Q: What does DFT (r2SCAN) give for B12P6As3BiSb2 [Pm, No. 6]?
A: The V/N is 13.7 Å³ per atom.

Q: What does DFT (PBEsol) give for LaWB4 [Cmmm, No. 65]?
A: The V/N is 11.3 Å³ per atom.

Task: estimate the DFT (PBE) result for NbCrP [Pnma, No. 62].
Answer: V/N 13.6 Å³ per atom

Task: estimate the DFT (PBEsol) result for rhombohedral lanthanum aluminate [R-3c, No. 167].
Answer: V/N 10.8 Å³ per atom
In experiments on LaAlO3 (R-3c), the volume is 11.05 Å³/atom (diffraction).